Simulation summary

When rock-salt strontium sulfide (Fm-3m) is calculated with PBEsol, the mean electronic relative permittivity is 4.848, the mean lattice thermal conductivity at 300 K is 12.75 W/(m K), the mean lattice thermal conductivity at 300 K with a single isotope of each element is 12.86 W/(m K), the long-wavelength refractive index (mean over directions) is 2.202 and the birefringence (extraordinary less ordinary index) is 0.000. In experiments on it, the electronic permittivity is 4.36 (rock-salt) and the refractive index is 2.107 (B1, at 589 nm).
When Rh (Fm-3m) is calculated with PET-OMAD-S (machine-learned potential), the bulk modulus is 275 GPa. As measured, it has a bulk modulus of 270.4 GPa (298 K, isothermal).
When HfRuNiSi2 (I-4m2) is calculated with PET-OMAD-S (machine-learned potential) (remark: without LO-TO splitting), the highest zone-center phonon frequency is 533 cm⁻¹.
We ran PBEsol on rock-salt lead telluride (Fm-3m) and found that its volume is 33.3 Å³ per atom. Measurements on it find a volume of 29.18 Å³/atom (diffraction).